Benchmark for SrNiSn3 (I4mm)

Lattice constant c
- calculated, DFT-r2SCAN: 10.9 Å
- expt.: 10.88 Å (single crystal, single-crystal X-ray diffraction)
- expt.: 10.966 Å (X-ray powder diffraction)

Lattice constant a
- calculated, DFT-r2SCAN: 4.745 Å
- expt.: 4.717 Å (X-ray powder diffraction)
- expt.: 4.74 Å (single crystal, single-crystal X-ray diffraction)